DFT results

Crystal  Space group  Case  measured  Method  Remark  Result
HgZn3Se4  Pmn21  (010) surface, ending in Zn2Se2 over Se, from the bulk band edges  -  HSE06  -  E$_{vac}$ − E$_{VBM}$ 6.17 eV
beta-AgAlO$_{2}$  -  substitutional Be impurity at the Al site, at the chemical potentials of the host's decomposition phases  -  r2SCAN with HSE06 band edges  further charges may be stable  defect formation energy of the 0 charge state for E$_{F}$ at the valence band edge 1.25 eV; defect formation energy of the -1 charge state for E$_{F}$ at the valence band edge 2.58 eV
orthorhombic Co$_{3}$Ga$_{2}$Ge (cobalt gallium germanide)  Cmmm  dilute P impurity  -  r²SCAN  it replaces Ge  solution enthalpy at the solid solubility limit 0.69 eV; volume change of the host lattice -2.0 Å³ per solute atom
tetragonal HfTi$_{2}$Ni$_{4}$Sb$_{4}$ (hafnium titanium nickel antimonide)  I-42m  (101) surface plane, terminated by Ni over TiSb  -  r²SCAN  -  electron work function 4.17 eV
triclinic Ba$_{8}$Bi$_{4}$O$_{17}$ (barium bismuth oxide)  P1  -  -  r²SCAN  -  first-neighbor distance r(Bi–O) 2.05 Å; first-neighbor distance r(Ba–O) 2.48 Å
Zr5Ge4  P41212  (110) surface, ending in Zr5Ge4 over 2 Ge  -  r²SCAN  -  outward displacement of the outermost Ge atoms relative to the slab centre 0.10 Å
tetragonal CsSnI$_{3}$ (cesium tin iodide)  P4/mbm  (100) surface plane, terminated by I over CsSnI, from the bulk band edges  CsSnI3 (Pnma): ionisation energy = 5.63 eV (powder, He I UPS after Ar sputtering)  r2SCAN+rVV10  -  E$_{vac}$ − E$_{VBM}$ 4.51 eV
2H-MoS$_{2}$  -  S antisite on the Mo site  -  r2SCAN+rVV10 with HSE06 band edges  -  zero-phonon line for hole capture in charge state -1 0.80 eV; relaxation energy E$_{rel}$ (hole capture, initial charge -1) 0.03 eV; E$_{em}$ (radiative h⁺ capture, initial charge -1) 0.77 eV; free-to-bound emission linewidth at room temperature (hole capture in charge state -1) 0.09 eV
antiperovskite Ba3SnO  Pm-3m  dilute Co solute  -  r2SCAN+rVV10  it replaces Sn; with a chemical potential of -2.71 eV for the replaced atom  heat of solution with respect to the pure elemental solute 1.76 eV
orthorhombic ordered Ga$_{0.25}$Al$_{0.75}$N  Pmn2$_{1}$  N antisite on the Ga site  -  DD-RSH-CAM  -  (-3/-4) charge transition level above the VBM 5.73 eV; (-3/-4) charge transition level below the CBM 0.00 eV
tetragonal Sm$_{2}$Ti$_{2}$O$_{5}$S$_{2}$  I4/mmm  substitutional N impurity at the S site  -  r2SCAN with HSE06 band edges  further charges may be stable  number of unpaired electrons per defect of charge 0 1; number of unpaired electrons per defect of charge -1 0.00
β-GaSe  P63/mmc  I on Se's site  -  HSE06  -  (+1/0) charge transition level above the VBM 1.45 eV; donor ionization energy (+1/0) 0.43 eV; acceptor ionization energy (0/-1) 1.48 eV; (0/-1) charge transition level below the CBM 0.41 eV
zinc-blende MgSe  F-43m  interstitial Li, in the growth that favours it most  -  r2SCAN+rVV10 with HSE06 band edges  -  defect formation energy of the +1 charge state for E$_{F}$ at the valence band edge -2.33 eV; defect formation energy of the 0 charge state for E$_{F}$ at the valence band edge 1.27 eV
tetragonal PuCo$_{2}$Si$_{2}$ (plutonium cobalt silicide)  I4/mmm  (001) surface plane, terminated by Si over 2 Co  -  r²SCAN  -  electron work function 4.63 eV
cubic Mg$_{3}$N$_{2}$ (magnesium nitride)  Ia-3  N interstitial  -  r2SCAN with HSE06 band edges  -  (+1/0) charge transition level above the VBM 1.83 eV; donor ionization energy (+1/0) 0.92 eV; acceptor ionization energy (0/-1) 2.33 eV; (0/-1) charge transition level below the CBM 0.43 eV
cubic BiRhS (bismuth rhodium sulfide)  P2$_{1}$3  substitutional Br impurity at the S site, Δμ at the growth limit of lowest defect ΔH$_{f}$  -  r2SCAN with HSE06 band edges  further charges may be stable  defect formation energy of the +1 charge state for E$_{F}$ at the valence band edge 0.36 eV; defect formation energy of the 0 charge state for E$_{F}$ at the valence band edge 1.29 eV
cubic ZnAl$_{2}$S$_{4}$ (zinc aluminum sulfide)  Fd-3m  (111) surface plane, terminated by half a layer of Al over S, from the bulk band edges  -  r²SCAN  -  E$_{vac}$ − E$_{VBM}$ 7.52 eV
wurtzite GaN  P63mc  Ga vacancy  -  HSE06  shallow levels aren't counted  most positive stable charge state 1 e; minimum stable defect charge q -3 e
Cu$_{2}$Zn$_{0.75}$Co$_{0.25}$GeS$_{4}$  I-42m  disordered solid solution  -  r²SCAN  -  average sphere-integrated spin moment magnitude per Co atom 2.25 μ_B
monoclinic SnSi$_{2}$O$_{6}$(100) surface  C2/c  terminated by O over Sn, from the bulk band edges  -  HSE06  -  E$_{vac}$ − E$_{CBM}$ 4.18 eV
cubic Y2O3  Ia-3  interstitial Ag, in the growth that favours it most  -  r2SCAN with HSE06 band edges  -  defect formation energy of the +3 charge state for E$_{F}$ at the valence band edge -0.97 eV; defect formation energy of the +2 charge state for E$_{F}$ at the valence band edge -0.35 eV; defect formation energy of the +1 charge state for E$_{F}$ at the valence band edge 0.68 eV; defect formation energy of the -1 charge state for E$_{F}$ at the valence band edge 10.12 eV
cubic ordered Mg$_{0.25}$Cd$_{0.75}$Te  P-43m  substitutional Co impurity at the Mg site  -  r2SCAN+rVV10 with HSE06 band edges  -  acceptor ionization energy (0/-1) 1.66 eV; (0/-1) charge transition level below the CBM 0.34 eV
tetragonal Cu$_{2}$InGaS$_{4}$ (copper indium gallium sulfide)  I-4  substitutional Sn impurity at the In site  -  HSE06  -  (+1/0) charge transition level above the VBM 1.32 eV; donor ionization energy (+1/0) 0.35 eV; acceptor ionization energy (0/-1) 1.55 eV; (0/-1) charge transition level below the CBM 0.13 eV
CuGa(S$_{0.75}$Se$_{0.25}$)$_{2}$  I-42d  disordered solid solution  -  r²SCAN  -  avg. NN spacing (Cu–S) 2.29 Å; avg. NN spacing (Cu–Se) 2.42 Å; avg. NN spacing (Ga–S) 2.30 Å; avg. NN spacing (Ga–Se) 2.40 Å
orthorhombic BaZn$_{2}$Si$_{2}$O$_{7}$  Cmcm  neutral vacant Ba site, in the barium-rich limit  -  r²SCAN  -  formation energy without structural relaxation 11.59 eV; total magnetic moment change ΔM 2 μ_B
triclinic BaMnP$_{2}$O$_{7}$(001) surface  P-1  terminated by BaO over PO$_{2}$, from the bulk band edges  -  HSE06  -  E$_{vac}$ − E$_{VBM}$ 6.07 eV
Mg2Zn3SeS4  I-4m2  F on S's site, site 4f at 0 0.5 0.64  -  r2SCAN with HSE06 band edges  -  free-to-bound emission linewidth at room temperature (hole capture in charge state -1) 0.57 eV
tetragonal Rb$_{2}$SeI$_{2}$Cl$_{4}$  I4/m  H interstitial defect  -  r2SCAN+rVV10 with HSE06 band edges  -  zero-phonon line for hole capture in charge state 0 0.93 eV; relaxation energy E$_{rel}$ (hole capture, initial charge 0) 0.76 eV; mean phonon energy of the q → q + 1 hole-capture transition with q = 0 32 meV; crossing-point barrier for nonradiative multiphonon hole capture by the center in charge state 0 0.01 eV
pyrite-type RuS2  Pa-3  (111) surface, ending in 3 S over S  -  r²SCAN  -  electron work function 5.83 eV
triclinic C$_{7}$H$_{7}$CeN$_{2}$O$_{8}$  P-1  -  -  r2SCAN+rVV10  -  first-neighbor distance r(O–H) 0.98 Å; first-neighbor distance r(C–H) 1.08 Å; first-neighbor distance r(C–O) 1.24 Å; first-neighbor distance r(C–N) 1.33 Å; first-neighbor distance r(Ce–O) 2.46 Å
Bi4MnS7  C2/m  (31-1) surface, ending in S over Bi, from the bulk band edges  -  r²SCAN  -  E$_{vac}$ − E$_{CBM}$ 3.78 eV
Sc5ZrIn6  Immm  (100) surface, ending in Sc5ZrIn6 over Sc5ZrIn6  -  r²SCAN  -  specific surface energy 1.11 J/m^2